DFT results

At the MEAM (force field) level, vanadium (No. 229) (-1% (001) biaxial strain) shows a V/N of 13.8 Å³ per atom. In experiments on unstrained V (Im-3m), the volume is 13.72 Å³/atom (diffraction).